Calculated properties

Q: What does optB86b-vdW give for Pt7Al [Fm-3m]?
A: The bulk modulus is 253 GPa.

Q: What does DFT-r2SCAN give for Ag₂AlSe₆Sr₂Y [No. 8]?
A: The bulk modulus is 56 GPa.

Q: What does DFT-PBEsol give for NiSiZr [No. 189]?
A: The bulk modulus is 174 GPa.

Q: What does SevenNet-0 (machine-learned potential) give for AlCu₂Nb [No. 194]?
A: The bulk modulus is 154 GPa.

Q: What does PET-MAD-S 1.6 (machine-learned potential) give for Ag₂CsRbS₂ [No. 99]?
A: The bulk modulus is 24 GPa.

Q: What does PET-OMat-S (machine-learned potential) give for AlAs₃In₃Sb [No. 25]?
A: The bulk modulus is 48 GPa.

Task: estimate the DFT-HSE06 result for AuCoCuSn [No. 156].
Answer: bulk modulus 100 GPa

Task: estimate the PET-OMat-S (machine-learned potential) result for MoO₆Sc₂ [No. 121].
Answer: bulk modulus 142 GPa

Q: What does DFT-HSE06 give for HfIrMnRh [No. 216]?
A: The bulk modulus is 200 GPa.

Task: estimate the DFT-PBEsol result for AuC₂SnZr₄ [No. 187].
Answer: bulk modulus 149 GPa

Q: What does DFT-HSE06 give for GeSc₂ [No. 194]?
A: The bulk modulus is 86 GPa.

Q: What does PET-OMat-S (machine-learned potential) give for NiRh₃ [No. 187] (remark: not the ground state)?
A: The bulk modulus is 223 GPa.

Task: estimate the PET-MAD-S 1.6 (machine-learned potential) result for CInMoTa [No. 187].
Answer: bulk modulus 155 GPa

Task: estimate the DFT-PBEsol result for Al₄Ga₃Sb₇ [No. 160].
Answer: bulk modulus 53 GPa

Q: What does rVV10+SOC give for SnPb3Te4 [Pm-3m]?
A: The bulk modulus is 40 GPa.

Task: estimate the DFT-PBEsol result for CInZr₂ [No. 166].
Answer: bulk modulus 127 GPa
As measured, CInZr2 (211 MAX phase, hexagonal, P63/mmc) has a bulk modulus of 127 GPa (powder, high-pressure XRD in DAC).

Q: What does DFT-r2SCAN give for AsB₃PSb [No. 8]?
A: The bulk modulus is 135 GPa.

Task: estimate the DFT-PBEsol result for AsGa₂P [No. 11].
Answer: bulk modulus 71 GPa

Q: What does MACE-MPA-0 (machine-learned potential) give for Mo6IrCu [Pm-3]?
A: The bulk modulus is 281 GPa.

Q: What does SOGGA11 give for Hf₃PtRh₂ [No. 123]?
A: The bulk modulus is 170 GPa.

Task: estimate the MACE-MPA-0 (machine-learned potential) result for Co₂IrSi₃ [No. 123].
Answer: bulk modulus 274 GPa

Q: What does MACE-MPA-0 (machine-learned potential) give for O₉Pb₃Sc₄ [No. 148]?
A: The bulk modulus is 123 GPa.

Task: estimate the DFT-PBEsol result for CaCd₂K₂Te₄ [No. 12].
Answer: bulk modulus 20 GPa

Q: What does DFT-PBEsol give for F₆GaIn [No. 148]?
A: The bulk modulus is 25 GPa.